According to DD-RSH-CAM with spin-orbit coupling, CdI2-type magnesium bromide has a calculated energy gap of 7.1 eV. When it is measured, the band gap is 8.2 eV.
According to r2SCAN, Sr4P6N12Se (I-43m) has an average volume per atom of 15 Å3/atom.
According to PBE, BaRh2B2 (I4/mmm) has an average volume per atom of 18 Å3/atom. Experimentally, it has a volume of 17.24 Å³/atom (diffraction).
According to r2SCAN+rVV10, GdOI (R-3m) has a calculated minimum direct band gap of 2.37 eV.
According to r2SCAN, Co2NiGa3 (R3m) has an average volume per atom of 13 Å3/atom.
According to r2SCAN, a (20-21) slab of Sm3Ni2RuAl3 (P-62m) (spin-unpolarized) has an E_surf of 1.3 J/m^2.
According to r2SCAN+rVV10, a (001) slab of Ce2BiN2 (I4/mmm) has a WF of 5.0 eV.
According to PBE, Pt2HgIn (I4/mmm) has a magnetization M of 0.0 μB/atom.
At the r2SCAN level, a (0001) slab of PtTl (P6/mmm) shows an E_surf of 0.6 J/m^2.
According to r2SCAN, CaRhSi3 (I4mm) has a calculated energy gap of 0.0 eV.
At the r2SCAN level, monoclinic GaAlO3 (C2/m) shows a high-frequency dielectric constant ε∞ (r2SCAN) of 3.35.
At the r2SCAN level, Cs5GdO4 (Cmc21) shows a ΔEf of -1.7 eV atom⁻¹.
At the HSE06 level, Mg3Ti2O5 (P-3m1) shows a calculated energy gap of 1.2 eV.
At the VASP (LDA) level, an atom of cadmium dislodged from its site in a GaSb lattice held at −1% strain shows a TDE of 6.38 eV, a minimum electron energy for atomic displacement of 260 keV, a barrier to recombination of 0.257 eV and a relaxation volume ΔV per pair of -16.3 Å3.
At the DD-RSH-CAM with spin-orbit coupling level, KSnBr3 (R-3) shows a calculated difference between the lowest direct and fundamental band gaps (E_dir − Eg) in DD-RSH-CAM of 0.08 eV.
At the G₀W₀@r2SCAN level, zinc indium selenide (I-4) shows a calculated G₀W₀ quasiparticle band gap of 2.22 eV. In the lab, ZnIn2Se4 (I-4) shows a band gap of 1.82 eV (defect chalcopyrite, photoelectric).
According to HSE06, Nd3AlTi3O12 (P1) (remark: 4f levels left out) has a calculated minimum direct band gap of 3.92 eV.
At the HSE06 level, monoclinic potassium chlorate (P21/m) shows a calculated energy gap of 7.1 eV. Measurements on it find a band gap of 8.0 eV (reflection and photoemission yield spectra).
According to r2SCAN+rVV10, the (0001) surface of PbSbO3Cl (R-3) has a semi-local DFT ionization potential (IP) of 7.78 eV and a semilocal electron affinity χ = E_vac − EC of 4.52 eV.
According to PBE, the (100) surface of Th3Si (Pm-3m) (another cut) has an E_surf of 1.1 J/m^2.
At the HSE06 level and multiphonon plus radiative capture, with detailed balance level, an impurity atom of zinc in the AlN lattice shows a deep-level transient spectroscopy (DLTS) peak temperature of 406 K.
At the VASP (PBEsol) level, Zn-doped (10^19 cm⁻³) GaSb alloyed with 12% AlSb and grown at 700 °C with an anion share of 1 shows a log10 of the hole concentration in cm⁻³ of 19.10, an acceptor binding energy of 0.0129 eV, a log10 of the compensating charge density in e/cm³ of 14.76, a log₁₀ of the solute saturation concentration in cm⁻³ of 20.80 and a thermodynamic supersaturation of -0.871 eV.
At the r2SCAN level, BaAl2 (P6/mmm) shows a mass density of 3.35 g/cm3, a formation energy with respect to competing phases of 34 meV atom⁻¹, an atomization energy per atom of 3.34 eV atom⁻¹ and a total density of states (TDOS) at EF of 0.64 per eV per atom.
According to PBE, a (111) slab of MgCuGe (P4/nmm) has a WF of 4.3 eV.